{"formula": "HTeZn", "sg": "No. 156", "xc": "DFT-r2SCAN", "formation energy [eV atom⁻¹]": -0.30}
{"formula": "colquiriite AlCaF6Li", "xc": "DFT-r2SCAN", "formation energy [eV atom⁻¹]": -3.87}
{"formula": "InNiY", "sg": "No. 189", "xc": "BEEF-vdW", "formation energy [eV atom⁻¹]": -0.51}
{"formula": "TiN2", "sg": "I4/mcm", "xc": "DFT-PBE", "formation energy [eV atom⁻¹]": -0.73}
{"formula": "Br2CSc2", "sg": "No. 164", "xc": "optB86b-vdW", "formation energy [eV atom⁻¹]": -1.39}
{"formula": "portlandite (CaH2O2)", "xc": "DFT-r2SCAN", "formation energy [eV atom⁻¹]": -2.02, "lab value": "formation enthalpy = -987.2 kJ/mol (298 K)"}
{"formula": "orthorhombic Al2O12W3", "xc": "DFT-r2SCAN", "formation energy [eV atom⁻¹]": -2.59}
{"formula": "CaY2Te4", "sg": "Fd-3m", "xc": "DFT-r2SCAN", "formation energy [eV atom⁻¹]": -1.69}
{"formula": "B2O9S2", "sg": "No. 5", "xc": "r²SCAN+rVV10", "formation energy [eV atom⁻¹]": -1.78}
{"formula": "B2 AuCd", "xc": "DFT-r2SCAN", "formation energy [eV atom⁻¹]": -0.21, "lab value": "formation enthalpy = -37.8 kJ/mol"}
{"formula": "B2LaOs2Rh", "sg": "No. 65", "xc": "DFT-r2SCAN", "formation energy [eV atom⁻¹]": -0.46}
{"formula": "B2CeRh3", "sg": "No. 191", "xc": "DFT-r2SCAN", "formation energy [eV atom⁻¹]": -0.76}
{"formula": "B2CsIr2", "sg": "No. 139", "xc": "DFT-r2SCAN", "formation energy [eV atom⁻¹]": -0.30}
{"formula": "ThCu2Sn", "sg": "P63/mmc", "xc": "DFT-r2SCAN", "formation energy [eV atom⁻¹]": -0.42}
{"formula": "Cu2EuTe2", "sg": "No. 164", "xc": "r²SCAN+rVV10", "formation energy [eV atom⁻¹]": -0.75}
{"formula": "AgIrLa2", "sg": "No. 225", "xc": "DFT-PBE", "formation energy [eV atom⁻¹]": -0.45}
{"formula": "PdSb2Sm", "sg": "No. 129", "xc": "DFT-r2SCAN", "formation energy [eV atom⁻¹]": -0.92}
{"formula": "AgBr4CuZn", "sg": "No. 82", "xc": "DFT-r2SCAN", "formation energy [eV atom⁻¹]": -0.67}
{"formula": "Cl2Nd2O7Ta2", "sg": "No. 12", "xc": "DFT-r2SCAN", "formation energy [eV atom⁻¹]": -3.29}
{"formula": "Hg5In2Te8", "sg": "No. 115", "xc": "DFT-PBE", "formation energy [eV atom⁻¹]": -0.19}
{"formula": "D022-MgAl3", "sg": "I4/mmm", "xc": "DFT-r2SCAN", "formation energy [eV atom⁻¹]": 0.02}
{"formula": "PbTe3Th", "sg": "No. 62", "xc": "r²SCAN+rVV10", "formation energy [eV atom⁻¹]": -1.04}
{"formula": "Ca4H2O5", "sg": "No. 164", "xc": "r²SCAN+rVV10", "formation energy [eV atom⁻¹]": -2.71}
{"formula": "Si3V3W2", "sg": "No. 193", "xc": "DFT-r2SCAN", "formation energy [eV atom⁻¹]": -0.30}